First-principles data

- HfZrN2 (P4/mmm), +1% biaxial strain in the (100) plane: DFT-PBEsol density of states within about 0.2 eV of the Fermi level 0.304 states/eV per atom, mean Fermi velocity 10.25 10⁵ m/s, energy relative to the unstrained cell 3.767 meV/atom, mean in-plane stress, positive in tension 5.255 GPa
- monoclinic Sc2GaIn3N6 (Cm), -3% biaxial strain parallel to (100): DFT-PBEsol energy relative to the unstrained cell 24.00 meV/atom, mean in-plane stress, positive in tension -10.73 GPa
- ilmenite-type ZnSnO3 (R-3), +3% biaxial strain in the (0001) plane, other dimensions held: PET-OMat-S (machine-learned potential) lowest optical phonon at the zone centre (negative if imaginary) 78.63 cm⁻¹
- tetragonal RuRhAl2 (P4/mmm): PET-OMat-S (machine-learned potential) formation energy -0.89 eV/atom
- Cs2YTa2O8 (P4/mmm): DFT-r2SCAN (remark: doubtful) density of states within about 0.4 eV of the Fermi level 0.380 states/eV per atom
- Ba2TiSnO6 (P4/mmm), +2.4% biaxial strain in the (001) plane: B3LYP calculated smallest direct gap 4.425 eV
- orthorhombic In2AlN3 (Imm2): LAK calculated band gap 1.28 eV
- rhombohedral GaP (R-3m), at 12 GPa: DFT (LDA) calculated band gap 0.50 eV [expt.: GaP (phase not stated): band gap = 2.26 eV (indirect, p-type)]
- MoSTe (R3m): PBE+D3(BJ) volume 20.4 Å³/atom
- orthorhombic Ge3Si5 (Amm2), +4.5% biaxial strain parallel to (001): GFN1-xTB (tight binding) volume 23.8 Å³/atom
- cubic Li3Sb, -1.2% biaxial strain parallel to (111): DFT-PBE lowest optical phonon at the zone centre (negative if imaginary) 170.4 cm⁻¹, mean electronic relative permittivity 10.13, long-wavelength refractive index (mean over directions) 3.183
- hexagonal Co6ZrSiGe5 (P6mm), -3% biaxial strain parallel to (0001): LAK calculated band gap 0.00 eV
- hexagonal Cu4InBi (P-6m2), lattice parameters set to Co4InBi values: DFT-PBEsol density of states within about 0.2 eV of the Fermi level 0.290 states/eV per atom
- orthorhombic TaIrSi (Pnma): PET-OMAD-S (machine-learned potential) formation energy -0.84 eV/atom
- trigonal GaAlN2 (P3m1): GW (G0W0@PBEsol) calculated band gap 4.32 eV
- tetragonal Fe2CoNi (P4/mmm), +0.5% biaxial strain parallel to (001): PET-OMat-S (machine-learned potential) volume 10.4 Å³/atom
- rhombohedral KTaO3 (R-3): DFT-PBE (remark: doubtful) electron effective mass 2.88 m_e [expt.: KTaO3 (perovskite, Pm-3m): electron mass = 0.69 m_e]
- monoclinic HfZrGe2O8 (P2), -1% biaxial strain parallel to (100): DFT-r2SCAN volume 12.1 Å³/atom
- rhombohedral Ge4TeSe3 (R3m), +2.4% uniaxial strain parallel to [0001]: PET-MAD-S 1.6 (machine-learned potential) (remark: doubtful: it relaxed to a cell whose proportions differ from the given one's by over 8%) volume 25.7 Å³/atom
- orthorhombic SiGe (Imm2), -1.5% biaxial strain parallel to (100): DFT-PBEsol calculated smallest direct gap 0.865 eV
- double perovskite Sr2MgWO6 (I4/m), -1.2% biaxial strain parallel to (001): DFT-PBE lowest optical phonon at the zone centre (negative if imaginary) 51.60 cm⁻¹, mean electronic relative permittivity 4.352, long-wavelength refractive index (mean over directions) 2.086, birefringence (extraordinary less ordinary index) 0.019
- cubic BaCd3O4 (Pm-3m): DFT-PBE formation energy -1.21 eV/atom
- tetragonal BAl3As4 (P-4m2): DFT-PBE (remark: without LO-TO splitting) highest zone-center phonon 561 cm-1
- tetragonal Ba2Fe2OS2F2 (I4/mmm): DFT-PBEsol (remark: doubtful) magnetic moment 0.84 μB/atom
- Zr3Ta3Mo2Si4 (Amm2), +3.6% shear strain between [100] and [001]: revPBE density of states within about 0.4 eV of the Fermi level 0.653 states/eV per atom
- monoclinic HfSe2 (P21/c), +2% biaxial strain parallel to (100): DFT-PBE (remark: without LO-TO splitting) highest zone-center phonon 228 cm-1
- Sr2NiNbO6 (Fm-3m): PBE+U largest spin moment on one atom 1.510 μB
- Ni: LAK density of states within about 0.2 eV of the Fermi level 1.171 states/eV per atom, mean Fermi velocity 3.628 10⁵ m/s, spin polarisation near the Fermi level -78.14 %, shear modulus (Hill average) 107.5 GPa, Young's modulus (Hill average) 274.3 GPa, elastic constant C11 296.2 GPa [expt.: shear modulus = 77 GPa (approximate), Young's modulus = 207 GPa, C11 = 251 GPa (fcc, single crystal)]
- SnHfO3 (R-3), -1.5% biaxial strain in the (0001) plane: r2SCAN+rVV10 strain normal to the (0001) plane 1.352 %
- cubic AlCu (Pm-3m): EAM (force field) volume 14.0 Å³/atom [expt.: AlCu (C2/m): volume = 14.03 Å³/atom (diffraction)]
- MnS (Cmc21), +1.5% shear strain between [100] and [010]: MACE-MPA-0 (machine-learned potential) (remark: doubtful) energy relative to the unstrained cell 0.131 meV/atom, shear stress 0.118 GPa
- rhombohedral Co2PtCu4 (R3m), -2.4% biaxial strain parallel to (0001): MACE-MPA-0 (machine-learned potential) energy relative to the unstrained cell 16.90 meV/atom, mean in-plane stress, positive in tension -9.595 GPa